* AlAu$_{2}$InS$_{2}$Se$_{2}$ (C2): HSE06 hybrid DFT computed band gap 2.37 eV
* BeCdZn2Se4 (Pmm2): PET-OMat-S (machine-learned potential) lowest optical phonon at the zone centre (negative if imaginary) 46.68 cm⁻¹, mean lattice thermal conductivity at 300 K 6.976 W/(m K), mean lattice thermal conductivity at 300 K with a single isotope of each element 7.210 W/(m K)
* AgF$_{6}$Re (R-3): WC formation energy -1.99 eV/atom
* GaInP$_{2}$ (P3m1): DFT (PBEsol) formation energy -0.27 eV/atom
* Mn$_{6}$NbTa$_{2}$V$_{3}$ (Cmmm): DFT (PBEsol) density of states within about 0.4 eV of the Fermi level 0.500 states/eV per atom
* VS2 (P63/mmc), on the lattice of NbS2: r²SCAN+D3(BJ) largest spin moment on one atom 1.156 μB
* Ir$_{2}$MgSn$_{2}$ (P-3m1): SOGGA11 density of states within about 0.2 eV of the Fermi level 0.402 states/eV per atom, Drude plasma energy (mean over directions) 5.060 eV, Drude plasma energy (in the basal plane) 5.413 eV, Drude plasma energy (along c) 4.268 eV, resistivity times mean free path, ρλ (mean over directions) 13.41 10⁻¹⁶ Ω m², resistivity times mean free path, ρλ (in the basal plane) 11.58 10⁻¹⁶ Ω m²
* Au$_{3}$GeSr$_{2}$ (R-3m): HSEsol bulk modulus 74 GPa
* Al$_{4}$CoPtRh$_{2}$ (R-3m): DFT (PBEsol) lowest optical phonon at the zone centre (negative if imaginary) 122.7 cm⁻¹
* Cs$_{3}$Rb$_{5}$Te$_{4}$ (Pm): HSE06 hybrid DFT lattice constant a 9.293 Å, lattice constant b 5.711 Å, lattice constant c 11.34 Å, density 3.688 g/cm³, mean distance to the nearest neighbour 3.690 Å, β of the conventional cell 90.38 °
* IKO$_{6}$Pt (P312): DFT-LDA hole mass (harmonic mean over directions) 2.311 m_e, shear modulus (Hill average) 29.42 GPa, Young's modulus (Hill average) 76.50 GPa, elastic constant C11 179.6 GPa, elastic constant C12 99.06 GPa
* TaW$_{3}$ (Cmcm): r2SCAN meta-GGA computed band gap 0.00 eV
* beta-Ga2O3 (C2/m), -3% biaxial strain in the (001) plane: GFN1-xTB (tight binding) volume 10.7 Å³/atom; vs experiment: unstrained Ga2O3 (C2/m): volume 10.44 Å³/atom (273 K, diffraction)
* Nb$_{4}$W (R-3m): HSE06 hybrid DFT volume 17.3 Å³/atom
* RuB (ruthenium monoboride) (P6$_{3}$/mmc): r2SCAN meta-GGA density 9.215 g/cm³, mean distance to the nearest neighbour 2.118 Å, lattice constant a 3.384 Å, lattice constant c 4.067 Å, mean distance from the Ru site to its 6 nearest neighbours 2.202 Å
* Heusler AlCo$_{2}$Ta, -1.5% biaxial strain in the (001) plane: r2SCAN meta-GGA net magnetic moment 0.50 μB/atom; vs experiment: unstrained AlCo2Ta (Fm-3m): saturation moment per atom 0.375 μB
* Hf2FeRh (P4/mmm): PET-OMat-S (machine-learned potential) formation energy -0.60 eV/atom
* BaZrSb2O8 (P-3m1): SevenNet-l3i5 (machine-learned potential) bulk modulus 50 GPa
* Mg$_{4}$OTe$_{7}$ (R3): PET-OMAD-S (machine-learned potential) volume 26.0 Å³/atom
* CsRb3Pd2H8 (P-4): HSE06 hybrid DFT (remark: doubtful: it includes the strain energy of another functional's geometry) energy of mixing from Cs2PdH4 and Rb2PdH4 in the P42/mnm structure 2.668 meV/atom
* BrCl$_{3}$N$_{4}$Th$_{4}$ (I4mm): ωB97X computed band gap 8.45 eV
* SnGeSeTe (Pmc21): optB86b-vdW formation energy -0.23 eV/atom
* Mg2ZnCdSe4 (I-4): DFT (PBEsol) mean electron effective mass 0.14 m_e
* NbVW2 (Cmmm): PBEsol+DMFT largest lasting moment of a d shell in the paramagnet 0.177 μB, largest instantaneous moment of a d shell 1.826 μB, mass enhancement of the quasiparticles 1.131